DFT results

When rhombohedral Ni3Zn3Si (R-3m, rhombohedral) is calculated with HSE06, the energy of formation is -0.25 eV per atom.
When hexagonal CuZnGa (P-62m, hexagonal) is calculated with r2SCAN, the resistivity from phonons at 300 K (in the basal plane) is 12.13 μΩ cm, the resistivity from phonons at 300 K (along c) is 11.11 μΩ cm, the electron-phonon coupling constant λ is 0.514 and the electrons' mean free path at 300 K is 11.82 nm.
When RhPt2Sn (P4/mmm) is calculated with PBEsol, the elastic constant C13 is 176.9 GPa, the elastic constant C33 is 336.5 GPa, the elastic constant C44 is 104.6 GPa, the Poisson's ratio (Hill average) is 0.320, the longitudinal speed of sound in a polycrystal is 4.706 km/s and the transverse speed of sound in a polycrystal is 2.422 km/s.
We ran SevenNet-l3i5 (machine-learned potential) on monoclinic CsRb2InBr3Cl (Pm, monoclinic) (-1.6% equibiaxial strain in (001)) and found that its energy relative to the unstrained cell is 0.665 meV/atom and its mean in-plane stress, positive in tension is -0.170 GPa.
When ZrInAl2 (I-4m2) is calculated with MS1, the volume is 19.0 Å³ per atom.
As measured, Ti6O (P-31m) has a volume of 15.43 Å³/atom (diffraction). We ran SevenNet-l3i5 (machine-learned potential) on trigonal Ti6O (P-31m, trigonal) and found that its volume is 15.4 Å³ per atom.
When tetragonal TiRhCu2 (P4/nmm, tetragonal) is calculated with PBEsol (remark: without LO-TO splitting), the top optical phonon is 287 cm⁻¹.
When Ga2BP3 (Cmc21) is calculated with LDA, the calculated smallest direct gap is 1.369 eV.
We ran LDA on tetragonal PbSe2 (I4/mcm, tetragonal) (at 1 GPa) (remark: without LO-TO splitting) and found that its top optical phonon is 262 cm⁻¹.
We ran LDA on BeCd2ZnSe4 (R3m) and found that its mean electron mass is 0.09 electron masses.
When rhombohedral Pb4SnS4Se (R-3m, rhombohedral) (+2% equibiaxial strain in (0001)) is calculated with r2SCAN, the volume is 27.3 Å³ per atom.
We ran r2SCAN on trigonal BaMgPd2Zn2 (P-3m1, trigonal) (+1% equibiaxial strain in (11-20)) (remark: without LO-TO splitting) and found that its top optical phonon is 242 cm⁻¹.
When tetragonal YInN2 (I-42d, tetragonal) is calculated with HSE06, the calculated smallest direct gap is 2.638 eV.
When MgHgTe2 (I-42d) is calculated with PBEsol+D3(BJ), the volume is 33.1 Å³ per atom.
We ran r2SCAN on rhombohedral Y6MoO12 (R-3, rhombohedral) (under uniaxial strain of +3% in the [11-20] direction) and found that its energy relative to the unstrained cell is 5.883 meV/atom and its uniaxial stress, positive in tension is 4.539 GPa.
We ran rVV10 on monoclinic HfZrS3Se (Cm, monoclinic) and found that its calculated smallest direct gap is 0.758 eV.
When Ca2IrCdC (P4/mmm) is calculated with vdW-DF-cx (remark: without LO-TO splitting), the top optical phonon is 796 cm⁻¹.
We ran PBEsol on KNaZn2P2 (P-3m1) (remark: doubtful) and found that its static permittivity is 13.3.
We ran PBEsol on CuGaI4 (I-4) (on the lattice of CuAlI4) and found that its mean distance to the nearest neighbour is 2.573 Å and its mean distance from the Ga site to its 4 nearest neighbours is 2.579 Å.
When CuHg2BS4 (I-4) is calculated with PET-OMAD-S (machine-learned potential) (remark: without LO-TO splitting), the top optical phonon is 610 cm⁻¹.
When TaNbPdNi (P4mm) is calculated with PET-OMat-S (machine-learned potential), the energy of formation is -0.26 eV per atom.
When hexagonal ScNi3B2 (P6/mmm, hexagonal) is calculated with r2SCAN+rVV10, the volume is 10.2 Å³ per atom.
We ran PET-OMat-S (machine-learned potential) on tetragonal MgZnO2 (P-4m2, tetragonal) (+1% equibiaxial strain in (001)) and found that its volume is 12.4 Å³ per atom.
When Tl3VSe4 (I-43m) is calculated with PET-OMAD-S (machine-learned potential), the volume is 28.1 Å³ per atom.
We ran PET-OMAD-S (machine-learned potential) on rhombohedral Sc2GaAl2N5 (R3m, rhombohedral) and found that its energy of formation is -1.37 eV per atom.
We ran LDA on tetragonal Mg5CdZn4Sn2 (I4/mmm, tetragonal) (+2.4% equibiaxial strain in (001)) and found that its density of states within about 0.4 eV of the Fermi level is 0.350 states/eV per atom.
When tetragonal La2O2Te (I4/mmm, tetragonal) is calculated with r2SCAN (remark: without LO-TO splitting), the top optical phonon is 416 cm⁻¹.
We ran HISS+SOC on MgSnBr6 (R-3) and found that its calculated smallest direct gap is 2.721 eV.
We ran r2SCAN on half-Heusler TaRuSb and found that its calculated band gap is 0.86 eV.
When rhombohedral Li3MoO3F3 (R3, rhombohedral) (+1% equibiaxial strain in (0001)) is calculated with PET-MAD-S 1.6+D3(BJ) (machine-learned potential), the volume is 10.2 Å³ per atom.
When CsAgHfF6 (P312) is calculated with PET-MAD-S 1.6 (machine-learned potential), the volume is 21.8 Å³ per atom.
When rhombohedral Ta3Sb2 (R-3m, rhombohedral) is calculated with MACE-MPA-0 (machine-learned potential), the energy of formation is 0.01 eV per atom.